hybrid DFT (HSE06) gives LiGaC4N4 (space group P-43m) a calculated bandgap of 7.9 eV. hybrid DFT (HSE06) predicts that RbCrVCl6 (space group P-31c) (+1.5% biaxial strain in the (0001) plane, other dimensions held) has a largest local magnetic moment (spin contribution) of 3.008 μ_B, a strain energy per atom of 3.092 meV atom⁻¹ and a direction-averaged in-plane stress σip (positive for tension) of 0.921 GPa. As measured, Co0.5Mn0.5B (alloy, Pnma) has a saturation moment per atom of 0.4245 μB (VSM). DFT (r2SCAN) gives MnCoB2 (space group #26) a magnetic moment per atom of 0.6 μ_B/atom. hybrid DFT (HSE06) gives Pd3ZnO6 (space group #65) a calculated bandgap of 1.2 eV. PET-OMAD-S (machine-learned potential) predicts that BeZnSeTe (space group #46) has a mean atomic volume of 22 A^3/atom. vdW-DF-cx predicts that CsCl-type VRu has a density of states within about 0.2 eV of the Fermi energy of 1.659 states/eV per atom and an avg. Fermi velocity vF of 3.012 10⁵ m/s. DFT (r2SCAN) predicts that ordered VSi0.5Ge0.5 (space group #47) has a density of states within about 0.2 eV of the Fermi energy of 0.673 states/eV per atom and an avg. Fermi velocity vF of 4.465 10⁵ m/s. hybrid DFT (HSE06) predicts that Ni3Zn2PtCu9 (space group #8) has a density of states within about 0.4 eV of the Fermi energy of 0.343 states/eV per atom. DFT (LDA) predicts that 1T-PtS2 (space group P-3m1) (+3% biaxial strain in the (10-10) plane, other dimensions held) has a strain energy per atom of 15.95 meV atom⁻¹ and a direction-averaged in-plane stress σip (positive for tension) of 4.720 GPa. DFT (r2SCAN) predicts that La2Ni2O5 (space group #15) (at 2 GPa) has a mean atomic volume of 12 A^3/atom. BLYP gives Bi5SiS4 (space group #87) a ΔHf of -0.1 eV/atom. PBEsol+DMFT predicts that BaCu2O3 (space group Cmmm) (+1% biaxial strain in the (001) plane, other dimensions held) has a largest lasting magnetic moment of any d shell in the paramagnetic regime of 0.801 μ_B and a largest instantaneous d-shell moment m_inst of 0.924 μ_B. PET-OMAD-S+D3(BJ) (machine-learned potential) gives C54H58Sn2 (space group P-1) a ΔHf of 0.0 eV/atom. r2SCAN+rVV10 predicts that ordered NbBr3.5Cl0.5 (space group #8) has an effective mass of electrons of 1.83 m0. hybrid DFT (HSE06) predicts that Cs2SnPbSe6 (space group #1) (+2% biaxial strain in the (001) plane) (remark: doubtful: it relaxed to a cell whose proportions differ from the given one's by over 8%) has a calculated bandgap of 1.4 eV. DFT (r2SCAN) gives zinc-blende tantalum monocarbide a calculated bandgap of 0.0 eV.